Calculated properties

sodium bromate [P213, #198] by BLYP -> longitudinal elastic wave velocity 3.70 km s⁻¹, shear wave velocity 2.16 km s⁻¹, Debye temperature T_D 280 K [observed: longitudinal speed of sound = 3.945 km/s (cubic, single crystal, 300 K, Hill average of single-crystal constants, adiabatic, ultrasonic pulse), transverse speed of sound = 2.236 km/s (cubic, single crystal, 300 K, Hill average of single-crystal constants, adiabatic, ultrasonic pulse), Debye temperature = 247 K]
zinc-blende GaP [F-43m] by r2SCAN+D3 -> longitudinal elastic wave velocity 6.35 km s⁻¹, shear wave velocity 3.74 km s⁻¹, Debye temperature T_D 452 K [observed: longitudinal speed of sound = 6.33 km/s, transverse speed of sound = 3.75 km/s, Debye temperature = 460 K (zincblende, 300 K)]
hexagonal close-packed osmium by optB88-vdW -> longitudinal elastic wave velocity 5.76 km s⁻¹, shear wave velocity 3.38 km s⁻¹, Debye temperature T_D 459 K [observed: longitudinal speed of sound = 5750 m/s (polycrystal, 293 K), transverse speed of sound = 3340 m/s (hcp), Debye temperature = 500.15 K]
2H-gallium(II) sulfide by revPBE+D3 -> longitudinal elastic wave velocity 4.34 km s⁻¹, shear wave velocity 2.53 km s⁻¹, Debye temperature T_D 291 K [observed: Debye temperature = 215 K (hexagonal)]
Th3P4-type La3Te4 by LAK -> longitudinal elastic wave velocity 3.09 km s⁻¹, shear wave velocity 1.28 km s⁻¹, Debye temperature T_D 132 K [observed: Debye temperature = 205 K (calorimetric, low-temperature heat capacity)]
GdAgGe [P-62m, #189] by optB86b-vdW -> longitudinal elastic wave velocity 4.13 km s⁻¹, shear wave velocity 2.36 km s⁻¹, Debye temperature T_D 283 K
orthorhombic samarium chromite by PBE+D3 -> longitudinal elastic wave velocity 6.50 km s⁻¹, shear wave velocity 3.52 km s⁻¹, Debye temperature T_D 520 K
europium oxysulfate [C2/c, #15] by AM05 -> longitudinal elastic wave velocity 5.00 km s⁻¹, shear wave velocity 2.52 km s⁻¹, Debye temperature T_D 362 K [observed: Debye temperature = 360 K (powder, calorimetric, common value for Y, La, Eu compounds, ±50 K)]
thallium gallium telluride [I4/mcm, #140] by r2SCAN+D3 -> longitudinal elastic wave velocity 2.64 km s⁻¹, shear wave velocity 1.52 km s⁻¹, Debye temperature T_D 159 K [observed: Debye temperature = 155 K (TlSe type)]
TmNi2B2C [I4/mmm] by LDA -> longitudinal elastic wave velocity 6.15 km s⁻¹, shear wave velocity 3.07 km s⁻¹, Debye temperature T_D 468 K [observed: TmNi2B2C (phase not stated): Debye temperature = 320 K (1.5 to 400 K, calorimetric, specific heat)]
half-Heusler TiCoSb [F-43m] by revPBE -> longitudinal elastic wave velocity 5.65 km s⁻¹, shear wave velocity 3.18 km s⁻¹, Debye temperature T_D 406 K [observed: longitudinal speed of sound = 5.699 km/s, transverse speed of sound = 3.23 km/s (half-Heusler, ceramic), Debye temperature = 416 K (polycrystal, from elastic constants, from speeds of sound)]
alpha-lanthanum sulfide by r2SCAN+D4 -> longitudinal elastic wave velocity 4.99 km s⁻¹, shear wave velocity 2.69 km s⁻¹, Debye temperature T_D 305 K [observed: Debye temperature = 317 K (α)]
zirconium silicon sulfide [P4/nmm, #129] by revTPSS -> longitudinal elastic wave velocity 7.32 km s⁻¹, shear wave velocity 4.42 km s⁻¹, Debye temperature T_D 565 K
ε-FeSi [P213] by MS2 -> longitudinal elastic wave velocity 8.58 km s⁻¹, shear wave velocity 5.18 km s⁻¹, Debye temperature T_D 775 K [observed: Debye temperature = 680 K (single crystal, from elastic constants, from measured low-temperature elastic constants)]
sphalerite zinc telluride by r²SCAN -> longitudinal elastic wave velocity 3.86 km s⁻¹ [observed: longitudinal speed of sound = 3.8 km/s (298 K)]
α-titanium by MS2 -> longitudinal elastic wave velocity 6.63 km s⁻¹, shear wave velocity 3.63 km s⁻¹, Debye temperature T_D 467 K [observed: longitudinal speed of sound = 5.99 km/s (298 K), transverse speed of sound = 3182 m/s, or 3.182 km/s (293 K), Debye temperature = 425 K (calorimetric, from low-temperature specific heat, critically selected value)]
BiCuOSe [P4/nmm] by AM05 -> longitudinal elastic wave velocity 3.80 km s⁻¹, shear wave velocity 1.96 km s⁻¹, Debye temperature T_D 252 K [observed: longitudinal speed of sound = 3290 m/s (298 K), transverse speed of sound = 1.9 km/s, Debye temperature = 243 K (polycrystal, from elastic constants, from ultrasonic speeds of sound)]
ThCr2Si2-type BaPd2As2 by revPBE -> longitudinal elastic wave velocity 3.66 km s⁻¹, shear wave velocity 2.03 km s⁻¹, Debye temperature T_D 237 K [observed: BaPd2As2 (ThCr2Si2-type tetragonal, I4/mmm): Debye temperature = 137 K (single crystal, calorimetric, specific heat)]
PtHg [P4/mmm, #123] by RPBE -> longitudinal elastic wave velocity 3.11 km s⁻¹, shear wave velocity 1.33 km s⁻¹, Debye temperature T_D 168 K [observed: PtHg (tetragonal, P4/mmm): Debye temperature = 206 K (199Hg Mössbauer recoil-free fraction)]
Y3Fe5O12 [Ia-3d] by LDA -> longitudinal elastic wave velocity 6.95 km s⁻¹, shear wave velocity 3.60 km s⁻¹, Debye temperature T_D 539 K [observed: longitudinal speed of sound = 7.2 km/s (garnet), transverse speed of sound = 3.886 km/s (garnet, 293 K, Hill average of single-crystal elastic constants, ultrasonic pulse), Debye temperature = 560 K (from elastic constants)]
Ba2BiFeS5 [Pnma, #62] by r²SCAN -> longitudinal elastic wave velocity 3.52 km s⁻¹, shear wave velocity 2.02 km s⁻¹, Debye temperature T_D 220 K
MAX-phase Ti2GeC by vdW-DF2 -> longitudinal elastic wave velocity 6.85 km s⁻¹, shear wave velocity 4.08 km s⁻¹, Debye temperature T_D 554 K [observed: Debye temperature = 625 K (211 MAX phase, calorimetric)]
chalcopyrite cadmium tin arsenide by AM05 -> longitudinal elastic wave velocity 3.90 km s⁻¹, shear wave velocity 2.11 km s⁻¹, Debye temperature T_D 228 K [observed: transverse speed of sound = 2.06 km/s, Debye temperature = 234.4 K (T -> 0 K)]
marcasite-type FeSe2 [Pnnm] by vdW-DF3-opt2 -> longitudinal elastic wave velocity 5.96 km s⁻¹, shear wave velocity 3.65 km s⁻¹, Debye temperature T_D 470 K [observed: Debye temperature = 366 K (calorimetric)]